formula	symmetry	case	observed	functional	remark	result
C2 Ge1 N2 S2	P-1	-	-	r²SCAN	-	calculated smallest direct gap 2.297 eV
Ni5 Ta1	P-62m	-	-	r²SCAN	-	energy of formation -0.17 eV per atom
Ba1 Ca1 Sb1	P4/nmm	-	-	HSE	-	calculated band gap 0.00 eV
Nb2 Si2 Ti1 Zr1	P4mm	-	-	r2SCAN-L	-	density of states within about 0.2 eV of the Fermi level 0.490 states/eV per atom
BeCdGe2As4	I-4	on the lattice of BeCdSi2As4	-	HSE	-	calculated smallest direct gap 1.376 eV
B4 Cr1	Immm	+1.6% biaxial strain in the (001) plane	-	r²SCAN	without LO-TO splitting	top optical phonon 946 cm⁻¹
Al1 O2 Pd1	P6<sub>3</sub>/mmc	-	-	optPBE-vdW	-	lowest optical phonon at the zone centre (negative if imaginary) 81.55 cm⁻¹
Al2 As5 Bi2 In5	R3m	-	-	PET-MAD-S 1.6 (machine-learned potential)	-	lowest optical phonon at the zone centre (negative if imaginary) 21.29 cm⁻¹
Ge2 Mg2 Si1	Cm	-	-	r²SCAN	-	density of states within about 0.2 eV of the Fermi level 0.210 states/eV per atom; shear modulus (Hill average) 19.53 GPa; Young's modulus (Hill average) 52.36 GPa; Poisson's ratio (Hill average) 0.340; longitudinal speed of sound in a polycrystal 4.800 km/s; transverse speed of sound in a polycrystal 2.362 km/s
Bi1 Cu2 O6 Y1	R3	-	-	HSE	doubtful	net moment 0.00 μB per atom
Zr2SiAsTe2	P-4m2	-	-	r2SCAN+rVV10	-	volume 23.3 Å³ per atom
Bi2 O2 Sr5	P4/mmm	-	-	MACE-MPA-0 (machine-learned potential)	-	elastic constant C44 26.42 GPa; Poisson's ratio (Hill average) 0.261; longitudinal speed of sound in a polycrystal 3.686 km/s; transverse speed of sound in a polycrystal 2.096 km/s; elastic Debye temperature 224.8 K
Hf5 Nb1 Pd2	I4/mmm	-	-	SevenNet-l3i5 (machine-learned potential)	-	volume 19.6 Å³ per atom
Y3AlN	Pm-3m	-	-	r2SCAN+rVV10	-	volume 21.5 Å³ per atom
PbZnS2	Pmn21	-	-	GLLB-SC	-	mean electron mass 0.31 electron masses
L21 ZrPd<sub>2</sub>Sn	-	-	-	GGA-PBEsol	-	calculated band gap 0.00 eV
CoZnSn2O6	R3	-	-	AM05	-	net moment 0.30 μB per atom
Ge1 Nb1 Pt1	P6<sub>3</sub>mc	on the lattice of ZrPtGe	unstrained Ge1 Nb1 Pt1 (Pnma): band gap 0 eV (metallic, no gap)	r2SCAN+rVV10	-	calculated band gap 0.00 eV
Mo5 V3	P4/mmm	-	-	PET-OMat-S (machine-learned potential)	-	shear modulus (Hill average) 75.39 GPa; Young's modulus (Hill average) 203.7 GPa; elastic constant C11 380.7 GPa; elastic constant C12 147.2 GPa; elastic constant C13 151.3 GPa; elastic constant C33 384.1 GPa
Cl1 Hg1 I3 Pb2	Cm	-	-	HSE	doubtful: it relaxed to a cell whose proportions differ from the given one's by over 8%	highest zone-centre vibration of the computed cell 146.1 cm⁻¹; energy of mixing from HgPb2Cl4 and HgPb2I4 in the C2/m structure 5.003 meV/atom
Ga1 Ge1 Pt1	F-43m	on the lattice of CoGaGe	-	HISS	-	calculated band gap 0.00 eV
Cl6 Cu2 Sn1	R3	+3% biaxial strain in the (0001) plane	-	r2SCAN+D3(BJ)	-	lowest optical phonon at the zone centre (negative if imaginary) 62.58 cm⁻¹
K1 Rb1 Te5	Cm	-	-	r²SCAN	-	energy of formation -0.64 eV per atom
S1 Zn1	P6<sub>3</sub>mc	+3% biaxial strain in the (0001) plane	unstrained S1 Zn1 (cubic, F-43m): band gap 3.8 eV (single crystal)	PBEsol+D3(BJ)	-	calculated band gap 1.68 eV